{"compound": "(010) orthorhombic HfTiVN3 surface", "space_group": "Imm2", "system": "8.7 Å slab", "method": "DFT (PBE)", "work function φ [eV]": 2.85}
{"compound": "(110) orthorhombic Sc2Ta2GaAs surface", "space_group": "F222", "system": "4.5 Å slab", "method": "DFT (PBE)", "work function φ [eV]": 3.83}
{"compound": "RhSn", "space_group": "P213", "system": "(001) surface, 10.2 Å film", "method": "DFT (PBEsol)", "work function φ [eV]": 4.45}
{"compound": "(010) monoclinic RuNi3N surface", "space_group": "C2/m", "system": "11.8 Å slab", "method": "r2SCAN+rVV10", "work function φ [eV]": 4.98}
{"compound": "PbGe2C", "space_group": "P-6m2", "system": "(11-20) surface, 7.9 Å film", "method": "DFT (PBE)", "work function φ [eV]": 3.98}
{"compound": "CaAl2Ge2", "space_group": "P-3m1", "system": "(11-20) surface, 6.3 Å film", "method": "DFT (PBE)", "work function φ [eV]": 4.05}
{"compound": "(010) orthorhombic ordered Hf0.5Ti0.5Si2 surface", "space_group": "Amm2", "system": "7.2 Å slab", "method": "r2SCAN meta-GGA", "work function φ [eV]": 4.57}
{"compound": "tetragonal PbZnO2", "space_group": "P4mm", "system": "freestanding sheet, 4L", "method": "DFT (PBE)", "remark": "doubtful", "work function φ [eV]": 4.14}
{"compound": "(001) tetragonal ordered Zr0.2Ti0.8N surface", "space_group": "I4/m", "system": "4.3 Å slab", "method": "DFT (PBE)", "work function φ [eV]": 2.52}
{"compound": "Ti2InC", "space_group": "P63/mmc", "system": "(11-20) surface, 6.2 Å film", "method": "r2SCAN meta-GGA", "work function φ [eV]": 3.52}
{"compound": "(11-20) trigonal InAlNSb surface", "space_group": "P3m1", "system": "9.7 Å slab", "method": "DFT (PBEsol)", "work function φ [eV]": 4.40}
{"compound": "(110) cubic RuFe surface", "space_group": "Pm-3m", "system": "10.5 Å slab", "method": "DFT (PBE)", "work function φ [eV]": 4.83}
{"compound": "(001) tetragonal Sr2CuO4 surface", "space_group": "I4/mmm", "system": "18.6 Å slab", "method": "PBE+D3(BJ)", "work function φ [eV]": 3.73}
{"compound": "Ag", "space_group": "Fm-3m", "system": "(111) surface, 14.0 Å film", "experiment": "work function = 4.46 eV ((111) face)", "method": "DFT (PBEsol)", "work function φ [eV]": 4.57}
{"compound": "SnPb2Si3Ge6", "space_group": "P31m", "system": "(10-10) surface, 12.4 Å film", "method": "DFT-LDA", "remark": "doubtful", "work function φ [eV]": 4.26}
{"compound": "(11-20) trigonal PbSiGe2 surface", "space_group": "P3m1", "system": "4.2 Å slab", "method": "DFT (PBE)", "work function φ [eV]": 4.26}
{"compound": "(100) 2H Cu3Al martensite surface", "system": "8.5 Å slab", "method": "r2SCAN meta-GGA", "work function φ [eV]": 4.85}
{"compound": "(110) CuAu-type LiBi surface", "system": "9.4 Å slab", "method": "DFT (PBE)", "work function φ [eV]": 3.75}
{"compound": "cubic LaB12 (lanthanum dodecaboride)", "space_group": "Fm-3m", "system": "(001) surface plane, 11.4 Å slab", "method": "PBE+rVV10L", "work function φ [eV]": 4.85}
{"compound": "(010) monoclinic PtPdGe2 surface", "space_group": "P21/m", "system": "7.3 Å slab", "method": "DFT-LDA", "work function φ [eV]": 4.93}
{"compound": "(001) cubic SrPtSi surface", "space_group": "P213", "system": "12.9 Å slab", "method": "DFT (PBEsol)", "work function φ [eV]": 3.42}
{"compound": "rhombohedral ordered NiS0.5Te0.5", "space_group": "R3m", "system": "freestanding sheet, 1 monolayer", "method": "DFT-LDA", "remark": "doubtful", "work function φ [eV]": 5.35}
{"compound": "RuCoGeSi", "system": "(100) thin film, film thickness ~14 Å, plane indexed on the ordered lattice, Pd replacing the outermost Ge atoms", "method": "DFT (PBEsol)", "work function φ [eV]": 4.50}
{"compound": "TaMo3Se8", "system": "freestanding sheet", "method": "optB86b-vdW", "work function φ [eV]": 5.49}
{"compound": "L10 PdPt", "space_group": "P4/mmm", "system": "(101) surface, 13.5 Å film", "method": "r2SCAN+D3(BJ)-ATM", "work function φ [eV]": 5.49}
{"compound": "(001) rocksalt hafnium nitride surface", "space_group": "Fm-3m", "system": "11.3 Å slab", "experiment": "HfN (Fm-3m): work function = 3.7 eV", "method": "DFT (PBE)", "work function φ [eV]": 2.23}
{"compound": "(11-20) WC-type niobium nitride surface", "system": "8.9 Å slab", "experiment": "NbN (phase not stated): work function = 3.92 eV", "method": "DFT (PBEsol)", "work function φ [eV]": 4.14}
{"compound": "PtZnAl4", "system": "(100) film, about 9 Å thick, with Tl for the outermost Al", "method": "DFT-LDA", "work function φ [eV]": 4.31}
{"compound": "(100) tetragonal EuPd2Si2 surface", "space_group": "I4/mmm", "system": "4.2 Å slab", "method": "DFT (PBEsol)", "work function φ [eV]": 3.96}
{"compound": "(100) tetragonal TiNbO4 surface", "space_group": "I-4m2", "system": "3.9 Å slab", "method": "r2SCAN meta-GGA", "work function φ [eV]": 3.84}
{"compound": "(100) monoclinic AlPb surface", "space_group": "C2/m", "system": "15.8 Å slab", "method": "DFT (PBEsol)", "work function φ [eV]": 3.98}
{"compound": "(111) body-centered cubic molybdenum surface", "system": "5.4 Å slab", "experiment": "work function = 4.55 eV (bcc, single crystal, (111) face)", "method": "DFT (PBE)", "work function φ [eV]": 3.98}